DFT results

Within r²SCAN-L, hexagonal VSe (space group P6_3/mmc) (-2% uniaxial strain along [0001]) (remark: not the ground state) is found to have a volume per atom of 19 Å3/atom. Experimentally, unstrained VSe (P63/mmc) has a volume of 16.59 Å³/atom (diffraction).

Within r²SCAN, IrO2 (space group P42/mnm) (-2% uniaxial strain along [110]) is found to have an electron-phonon coupling constant λ of 0.163 and a 300 K electron mean free path of 16.24 nm.

Within GGA-PBEsol, CsClF2 (space group R-3m) is found to have a minimum optical phonon frequency ω_min at the Γ point (imaginary modes negative) of 48.41 1/cm, a mean electronic dielectric constant ε∞ of 2.105, a static refractive index n(0) averaged over directions of 1.451 and an extraordinary minus ordinary refractive index of 0.201.

cubic Mg4Zn3CdIn4 (space group P-43m) was studied in GGA-PBEsol, where its volume per atom equals 22 Å3/atom.

Within HSEsol+SOC, orthorhombic AgSn (space group Pmma) is found to have an electronic density of states near the Fermi level (within about 0.2 eV) of 0.278 states/eV per atom and a ⟨vF⟩ of 11.36 10⁵ m/s.

monoclinic SrTiF5 (space group C2/c) (at 3 GPa) was studied in r²SCAN, where its a-axis lattice constant equals 8.797 Å, its b equals 6.377 Å, its unit cell dimension c equals 7.892 Å, its crystallographic density Dx equals 3.722 g/cm³, its mean distance to the closest neighbouring atom equals 2.006 Å and its distance from strontium to the closest atom in its first coordination shell equals 2.387 Å.

hexagonal YRh3Ga2 (space group P6/mmm) was studied in GGA-PBEsol, where its volume per atom equals 17 Å3/atom.

CdIn2SiN4 (space group I-42m) (at 5 GPa) was studied in mBEEF, where its computed E_gap equals 0.9 eV.

Within GGA-PBEsol, tetragonal WAl (space group P4/nmm) (on the lattice of WSi) is found to have an electronic density of states near the Fermi level (within about 0.2 eV) of 0.482 states/eV per atom and a ⟨vF⟩ of 4.252 10⁵ m/s.

trigonal Ca2Cu3 (space group P-3m1) was studied in GGA-PBEsol, where its computed E_gap equals 0.0 eV.

Within GGA-PBEsol, tetragonal VRu2Zn (space group P4/mmm) is found to have an incompressibility of 243 GPa.

Within HSE, tetragonal SrAg2P4 (space group I4/mmm) (on the lattice of SrPd2P4) is found to have a computed E_gap of 0.0 eV.

tetragonal Nb2Ru3In (space group P4/mmm) was studied in PET-MAD-S 1.6 (machine-learned potential), where its shear modulus (VRH average) equals 69.36 GPa, its VRH Young's modulus equals 183.5 GPa, its elastic stiffness c11 equals 284.9 GPa, its elastic stiffness c12 equals 154.9 GPa, its elastic stiffness c13 equals 114.4 GPa and its elastic stiffness c33 equals 233.3 GPa.

Within DFT-LDA, tetragonal Ba2Cd4P2SbAs (space group I4mm) is found to have a volume per atom of 29 Å3/atom.

Within GGA-PBEsol, Ti3Cr2 (space group R-3m) is found to have a volume per atom of 14 Å3/atom.

Within HSE06+D3(BJ), trigonal Zr3PtS4Se4 (space group P3m1) (remark: doubtful: the cell and its end members may not have kept one structure) is found to have a PtSSe–ZrSSe mixing energy (P3m1 endmembers as reference) of 79.78 meV per atom.

Within GGA-PBEsol, SrGeSO6 (space group P312) is found to have a static εr of 11.

Within GGA-PBEsol, wurtzite MgSe (space group P6_3mc) (+2.25% uniaxial strain along [1-100]) is found to have an E_strain of 1.673 meV per atom and a tension-positive uniaxial stress of 0.942 GPa.

Within PET-MAD-S 1.6 (machine-learned potential), tetragonal Al2SiS (space group I-42d) (+2% uniaxial strain along [100], other dimensions held) is found to have an E_strain of 2.524 meV per atom and a tension-positive uniaxial stress of 1.894 GPa.

orthorhombic SrCd4Se2S3 (space group Immm) was studied in vdW-DF2, where its formation energy per atom equals -0.9 eV/atom.

tetragonal YSc2GaN (space group P4/mmm) was studied in r²SCAN, where its electronic density of states near the Fermi level (within about 0.2 eV) equals 0.439 states/eV per atom, its polarization-averaged intraband plasma energy equals 3.076 eV, its ab-plane unscreened plasma frequency equals 3.068 eV, its intraband plasma frequency ωp (E ∥ c) equals 3.093 eV, its mean ρ0 × λ over crystal directions equals 20.29 10⁻¹⁶ Ω m² and its resistivity–mean free path product in the basal plane equals 20.19 10⁻¹⁶ Ω m².

Pt2AuIn (space group P4/mmm) was studied in HSE, where its formation energy per atom equals -0.5 eV/atom.

Within HSE, orthorhombic HfTiSi2 (space group Pmn2_1) (remark: doubtful: it includes the strain energy of another functional's geometry) is found to have a formation energy per atom of -0.8 eV/atom.

orthorhombic SrLaAuSTe2 (space group Cmcm) (+1.6% biaxial strain in the (001) plane, other dimensions held) was studied in r²SCAN+rVV10, where its E_strain equals 5.060 meV per atom and its average in-plane stress (tensile positive) equals 1.681 GPa.

Within OFR2, hexagonal YPdP (space group P6_3/mmc) is found to have an electronic density of states near the Fermi level (within about 0.2 eV) of 0.353 states/eV per atom.

ZrCdAg2 (space group I-4m2) was studied in r²SCAN+SOC, where its volume per atom equals 19 Å3/atom.

Within GGA-PBEsol, orthorhombic HfNb2TaC4 (space group Pmm2) is found to have a minimum optical phonon frequency ω_min at the Γ point (imaginary modes negative) of 107.9 1/cm, an electron-phonon coupling constant λ of 0.741 and a 300 K electron mean free path of 4.282 nm.

orthorhombic Lu2Pd2Ge (space group Immm) was studied in DFT-LDA, where its electronic density of states near the Fermi level (within about 0.2 eV) equals 0.612 states/eV per atom.

Within HSE, Mn2Fe3 (space group Fmmm) (at 6 GPa) (remark: doubtful: it relaxed to a cell whose proportions differ from the given one's by over 8%) is found to have an electronic density of states near the Fermi level (within about 0.2 eV) of 0.467 states/eV per atom, a spin polarization around the Fermi energy of -46.30 % and a maximum spin magnetic moment on a single atom of 4.019 μ_B.

Within GGA-PBEsol, orthorhombic Rb2GeAs2 (space group Ibam) is found to have a formation energy per atom of -0.4 eV/atom.

BaLaRuO4 (space group I4mm) was studied in MACE-MPA-0 (machine-learned potential) (remark: doubtful: the cell is unstable against strain in DFT), where its elastic stiffness c11 equals 181.1 GPa, its elastic stiffness c12 equals 106.5 GPa, its elastic stiffness c13 equals 104.7 GPa, its elastic stiffness c33 equals 130.9 GPa and its elastic stiffness c44 equals -20.29 GPa.

Within rev-vdW-DF2, tetragonal Rb3AuI2 (space group I4/mmm) is found to have a formation energy per atom of -1.3 eV/atom.